{"compound": "cubic CoTi", "space_group": "Pm-3m", "method": "r2SCAN", "remark": "run without spin, though r2SCAN and PBEsol would make the crystal ferromagnetic", "heat of formation [eV/atom]": -0.3, "measured": "formation enthalpy = -82.6 kJ/mol (298 K, direct synthesis calorimetry)"}